HSE06@PBE gives La₄SeS₃O₄ in Cm a theoretical lowest direct band-gap energy E_dir of 2.810 eV. r2SCAN meta-GGA gives ScZrFeGe₂ in C2/m a compression modulus of 136 GPa. DFT (PBEsol) gives In₂Al₄As₅P in P3m1 a ΔH_f of -0.34 eV/atom. r2SCAN+D3(BJ) gives C₁₂H₁₄Ru in P2₁2₁2₁ (external pressure of 3 GPa) a cell volume per atom of 7.3 Å3/atom. Experimentally, C12H14Ru (P212121) at ambient pressure has a volume of 8.68 Å³/atom (100 K, diffraction). r2SCAN meta-GGA gives Ba2ZrSnO6 in P4/mmm a ΔH_f of -3.10 eV/atom. r2SCAN meta-GGA gives MoAs2 in C2/m a minimum first-shell distance around Mo of 2.579 Å and a d_max from Mo to its first coordination shell of 3.327 Å. DFT-LDA gives SrFeN₂ in Cmce ((100) plane strained biaxially by +2.25%) a density of states N(E) averaged over approximately E_F ± 0.4 eV of 0.625 states/eV per atom. r2SCAN meta-GGA gives Zr2MoGe6 in C222 a length of lattice vector a of 5.038 Å, a unit-cell edge length b of 8.804 Å, a cell length c of 6.896 Å, a mass density of 7.754 g cm⁻³ and a mean distance to the closest neighbouring atom of 2.678 Å. HSE06 hybrid DFT gives Al5PAs3Sb in C2 (C2 order with 50% unlike pairs) an energy relative to the Imm2 ordering with 20% unlike pairs of -2.698 meV per atom. DFT (PBEsol) gives MnFe3Co3Pt in P4mm (remark: not the ground state) a length of lattice vector a of 3.574 Å, a cell length c of 7.273 Å, a mass density of 10.62 g cm⁻³, a mean distance to the closest neighbouring atom of 2.463 Å, a minimum first-shell distance around Mn of 2.529 Å and a d_max from Mn to its first coordination shell of 2.724 Å. PET-OMat-S (machine-learned potential) gives Ta3VNi2 in Fmm2 a lowest optical-branch frequency at the BZ center (negative for an imaginary mode) of 103.3 cm^-1. PBEsol+DMFT predicts that V₂Al₅Fe in Cmmm (external pressure of 2.5 GPa) has a largest long-lived d-shell local moment in the paramagnetic state of 2.109 μ_B and a largest instantaneous d-shell magnetic moment of 2.456 μ_B.